Calculated properties

At the optB86b-vdW level, scheelite-type BaMoO4 (I4_1/a, tetragonal) shows an isotropic shear modulus of 25.7 GPa, an isotropic Young's modulus of 67.9 GPa, an isotropic Poisson's ratio of 0.322, an elastic constant C11 of 97.3 GPa, an elastic constant C12 of 56.9 GPa and an elastic constant C13 of 45.3 GPa.
At the optB86b-vdW level, Ba2B6O9(OH)4 (P2_1, monoclinic) shows a computed band gap of 5.50 eV.
At the DFT-HSE06 level, ferroelectric LiNbO3 (R3c) shows a computed least direct gap of 5.17 eV. As measured, it has a smallest direct gap of 3.8 eV (single crystal, optical absorption).
At the PBE+D3 level, Magnéli phase V5O9 (P-1, triclinic) shows a magnetic moment of 0.50 μB per atom.
According to PBE0, Ruddlesden-Popper Sr2TiO4 (I4/mmm) (on the r2SCAN structure) has a computed band gap of 4.27 eV. In the lab, it shows a band gap of 3.25 eV (powder, photoelectrochemical photocurrent spectrum).
At the HSE06+D3 level, α-ZnMoO4 (remark: D3 may have made this false) shows a computed least direct gap of 5.35 eV. In the lab, ZnMoO4 (P-1) shows an optical gap of 3.96 eV (roughly, as the cut-off of a 2 mm thickness, at an unstated temperature, by optical transmission, on a single crystal).
At the DFT-HSE06 level, hexagonal ReB2 shows an isotropic shear modulus of 303 GPa, an isotropic Young's modulus of 713 GPa, an isotropic Poisson's ratio of 0.178, an elastic constant C11 of 700 GPa, an elastic constant C12 of 174 GPa and an elastic constant C13 of 128 GPa. In the lab, it shows a shear modulus of 273 GPa (hexagonal ReB2 type, 295 K, resonant ultrasound spectroscopy), a Young's modulus of 712 GPa (polycrystal, nanoindentation), a Poisson's ratio of 0.163 (polycrystal, 300 K, resonant ultrasound spectroscopy), a C11 of 674 GPa (hexagonal ReB2 type, 295 K, resonant ultrasound spectroscopy), a C12 of 192 GPa (hexagonal ReB2 type, 295 K, resonant ultrasound spectroscopy) and a C13 of 185 GPa (295 K, resonant ultrasound spectroscopy).
At the B3LYP level, tetragonal Na3SbS4 (P-42_1c, tetragonal) shows a highest phonon at Γ with LO-TO splitting of 392 cm⁻¹.
According to r2SCAN0, CsGdHgSe3 (Cmcm) has a spin moment of Gd of 7.03 μB.
According to LC-ωPBE, TiS3 (P2_1/m, monoclinic) (on the r2SCAN+rVV10 structure) has a computed band gap of 5.77 eV. Measurements on TiS3 (P21/m) find a band gap of 1.07 eV (optical absorption).
According to HSEsol, 1T-SnSe2 (P-3m1, trigonal) has a volume of 26.4 Å³ per atom. Experiment gives it a volume of 25.64 Å³/atom (diffraction).
According to RPBE, Bi3(TeO6)(BO3) (P6_3, hexagonal) has a computed band gap of 2.77 eV.